DFT results

compound; symmetry; system; experimental value; method; theoretical bandgap [eV]
Cs3RbLi2In2Cl12; R3m; -; -; r2SCAN; 3.99
HfTi2N3 (hafnium titanium nitride); P2/m; -; -; r2SCAN; 0.00
rutile GeO2; -; -; band gap = 4.68 eV (rutile); PBEsol; 1.57
(10-10)-oriented wurtzite MgTe surface; P6_3mc; d_slab = 4.0 Å; bulk MgTe (β, wurtzite, P63mc): band gap = 3.49 eV (direct); HSE06@PBE; 3.63
GaAl2BP4; Pm; -; -; HSE06@PBE; 1.64
(100)-oriented D0a MoNi3 surface; -; d_slab = 4.1 Å; -; PBE; 0.00
Bi2SeTe2; R3m; atomically thin sheet, 2L; bulk Bi2SeTe2 (kawazulite, rhombohedral tetradymite-type, R-3m): band gap = 0.28 eV (295 K, infrared transmission); HSE06@PBE; 0.89
(001)-oriented Si surface; C2/m; hydrogen-terminated film, 14.1 Å thick; bulk Si (diamond structure, Fd-3m): band gap = 1.1 eV (0 K); HSE06@PBE; 1.36
orthorhombic MgGeN2; -; -; MgGeN2 (Pna21): band gap = 4.28 eV (film, optical transmittance); LDA; 2.62
Ca3CdO4 (calcium cadmium oxide); P4/mmm; (110) facet, d_slab = 11.9 Å; -; HSE06; 3.25
VMo3Te5S3; Pm; -; -; rVV10; 0.00
CrPS4; C2/m; sheet, 2 layers; bulk CrPS4 (C2/m): optical gap = 1.4 eV (optical absorption edge); HSE06; 2.10